Computed values

r2SCAN+D3(BJ) gives a 2D sheet of Hf3S2Se2Te2 (C2/m) (2 ML) (remark: doubtful: the gap is so narrow that the bands may be crossed or inverted) a theoretical energy gap of 0.03 eV. PBE0@PBE predicts that a sheet of GaS (R-3m) (2 layers) has a theoretical energy gap of 3.54 eV. Experimentally, GaS (3-layer polytype, R-3m) has a band gap of 2.55 eV (film, room-temperature photoluminescence). HSE06@PBE gives an alpha-PbO2-type GeO2(100) slab (4.3 Å thick film) a theoretical energy gap of 3.96 eV. Experimentally, bulk GeO2 (rutile, P42/mnm) has a band gap of 4.68 eV (10 K, optical absorption). HSE06@PBE predicts that a 2D sheet of alpha-Bi2Se3 (2 ML) has a theoretical energy gap of 0.99 eV. When Bi2Se3 (tetradymite-type layered, R-3m) is measured, the optical gap is 0.52 eV (few layers, film, 6 layers, optical absorption).